With r2SCAN, we obtain for CoRh4 in I4/m a volume of 13 Å³ per atom.

Calculations on MoCoIrGe in F-43m with PBEsol+SOC yield a density of states within about 0.2 eV of the Fermi level of 0.747 states/eV per atom.

Calculations on HfZr2NbTe8 in C2/m, No. 12 with r2SCAN+rVV10 yield a density of states within about 0.4 eV of the Fermi level of 0.422 states/eV per atom.

With PBEsol, we obtain for In2B2P3As in P3m1, No. 156 (remark: doubtful: it relaxed to a cell whose proportions differ from the given one's by over 8%) a density of states within about 0.2 eV of the Fermi level of 0.409 states/eV per atom.

Experiment gives unstrained Ta (Im-3m) a band gap of 0 eV (a metal, no gap). With HSE06, we obtain for bcc Ta (+0.5% biaxial strain in the (111) plane) a calculated band gap of 0.0 eV.

With LDA, we obtain for CoPdSi in P63/mmc a volume of 12 Å³ per atom.

Calculations on TaTiCoIn in P4mm, No. 99 with PET-OMat-S (machine-learned potential) yield a volume of 17 Å³ per atom.

Calculations on Zr8Cu2AsP in P4/m, No. 83 with r2SCAN yield a volume of 19 Å³ per atom.

When MnPd5P (P4/mmm) is measured, the saturation moment per atom is 0.5714 μB (anti-CeCoIn5-type tetragonal, powder, 2 K, isothermal magnetization). With TASK, we obtain for MnPd5P in P4/mmm a net moment of 0.7 μB per atom.

With r2SCAN+rVV10, we obtain for NaSnBr3 in P1 (Cm order with 57% unlike pairs) (remark: doubtful: it includes the strain energy of another functional's geometry) an energy relative to the Cmc21 order of -1.501 meV/atom.

With r2SCAN+D3(BJ), we obtain for CdI2-type TiTe2 (-0.5% uniaxial strain along [11-20]) a density of states within about 0.2 eV of the Fermi level of 0.423 states/eV per atom, a mean Fermi velocity of 4.068 10⁵ m/s, an energy relative to the unstrained cell of 0.143 meV/atom and a uniaxial stress, positive in tension of -0.351 GPa.

With vdW-DF-C09, we obtain for NbGeAs in P4/nmm, No. 129 an energy of formation of -0.5 eV per atom.